Computed values

compound, theory, volume [Å³ per atom], measured
rock-salt LiH, BEEF-vdW, 8.1, volume 8.45 Å³/atom (diffraction)